Computed values

Ba$_4$IrO$_7$ (No. 2); r²SCAN; energy of formation -2.31 eV per atom
Ba$_7$SiO$_4$(BO$_3$)$_3$Br (No. 186); r²SCAN+rVV10; energy of formation -3.13 eV per atom
ordered Hg$_{0.25}$Cd$_{0.75}$Se$_2$ (No. 148); r²SCAN+rVV10; energy of formation -0.37 eV per atom
BiCdO$_2$Cl (No. 11); r²SCAN+rVV10; energy of formation -1.44 eV per atom
NaGaSi2N4 (I-4); HSE; energy of formation -0.81 eV per atom
FePd3 (P4/mmm); r²SCAN; energy of formation -0.14 eV per atom [expt.: FePd3 (Pm-3m): formation enthalpy -63.99 kJ/mol, or -0.1658 eV/atom (high-temperature direct synthesis calorimetry)]
LuNpO$_4$ (No. 141); HSE; energy of formation -3.42 eV per atom
La4AlN3 (P4/nmm); r²SCAN; energy of formation -1.25 eV per atom
Na$_2$Si$_2$Se$_5$ (No. 63); r²SCAN+rVV10; energy of formation -0.85 eV per atom
Ga$_{12}$SbAs$_2$P$_9$ (No. 8); r²SCAN+rVV10; energy of formation -0.44 eV per atom
TlIn$_{11}$Hf$_2$(BO$_3$)$_{14}$ (No. 148); r²SCAN; energy of formation -2.41 eV per atom
LiReO$_3$ (No. 52); r²SCAN; energy of formation -1.79 eV per atom
Sr$_2$CoAlO$_5$ (No. 46); r²SCAN; energy of formation -2.66 eV per atom
Cs$_2$Sc$_4$O$_7$ (No. 162); r²SCAN+rVV10; energy of formation -3.29 eV per atom
MnFe2Ni (P4/mmm); r²SCAN; energy of formation 0.01 eV per atom
CdAl$_2$SiP$_4$ (No. 7); r²SCAN+rVV10; energy of formation -0.48 eV per atom
K2MgO2 (Ibam); HSE; energy of formation -1.71 eV per atom
Sc$_4$ZrN$_4$ (No. 12); r²SCAN; energy of formation -1.93 eV per atom
Rb$_4$PbSnGe$_2$ (No. 82); r²SCAN+rVV10; energy of formation -0.32 eV per atom
BiIn$_3$Te$_2$ (No. 139); r²SCAN+rVV10; energy of formation -0.28 eV per atom
Ag$_3$ScSb$_2$S$_6$ (No. 163); r²SCAN+rVV10; energy of formation -0.59 eV per atom
copper(I) perrhenate (No. 62); r²SCAN; energy of formation -1.43 eV per atom
Ba2Ac3AsS4 (I4/mmm); r²SCAN; energy of formation -2.25 eV per atom
ThAl3 (Pm-3m); r²SCAN; energy of formation -0.30 eV per atom [expt.: ThAl3 (P63/mmc): formation enthalpy -26.7 kcal/mol (298 K)]
Li2CaZrF8 (I-4); HSEsol; energy of formation -3.76 eV per atom
MgMn$_4$Sc$_3$Ti$_4$O$_{16}$ (No. 10); r²SCAN; energy of formation -3.01 eV per atom
ZrPtB (No. 164), no spin; r²SCAN; energy of formation -0.78 eV per atom
Zr$_4$Be$_2$Si$_2$C$_7$ (No. 164); r²SCAN; energy of formation -0.41 eV per atom
Y$_5$PdGe$_2$ (No. 63); r²SCAN; energy of formation -0.82 eV per atom
MgGa2Te4 (R-3m); r²SCAN+rVV10; energy of formation -0.55 eV per atom
Ca$_2$Ni$_{14}$B (No. 136); r²SCAN; energy of formation -0.12 eV per atom
LaY$_2$SiO$_5$N (No. 36); r²SCAN; energy of formation -3.30 eV per atom